orthorhombic calcium cadmium copper oxide (CaCdCu₄O₆) (Pmm2, no. 25), at the lattice parameters of SrCaCu₄O₆
functional: PBEsol
DOS within ~0.4 eV of E_F: 0.314 states/eV per atom

rhombohedral CdZnSSe (R3m, no. 160)
functional: HSE06
computed VBM–CBM gap: 1.81 eV
experiment: Cd0.5Zn0.5S0.5Se0.5 (wurtzite, P63mc): band gap = 2.45 eV (film, 300 K, optical transmission)

hexagonal intermetallic MoPt₂ (P6/mmm, no. 191)
functional: WC
computed VBM–CBM gap: 0.00 eV

tetragonal GdBi₂O₄Cl (P4/mmm, no. 123), (001)-plane biaxial strain: -3%
functional: PBE0
cell volume per atom: 16.3 A^3/atom
experiment: unstrained GdBi2O4Cl (P4/mmm): volume = 16.75 Å³/atom (diffraction)

monoclinic Cu₄SnGeTe₆ (Cm, no. 8), +1% strain along the [010] axis, no transverse cell relaxation
functional: r2SCAN
mean NN distance: 2.593 angstrom
min. Sn–1NN distance: 2.776 angstrom
distance from Sn to its farthest first-shell neighbor: 2.866 angstrom

tetragonal intermetallic Ba₂In₇Sn (P-4m2, no. 115)
functional: PBEsol
computed VBM–CBM gap: 0.00 eV

hexagonal magnesium hafnium boride (MgHf₂B₆) (P6/mmm, no. 191), at the lattice parameters of MgNb₂B₆
functional: TPSS
DOS within ~0.2 eV of E_F: 0.149 states/eV per atom

tetragonal intermetallic Pt₄NiCu₃ (P4/mmm, no. 123), +3% strain along the [100] axis, no transverse cell relaxation
functional: EAM (force field)
E_strain: 8.840 meV atom⁻¹
uniaxial stress σ (positive in tension): 7.365 GPa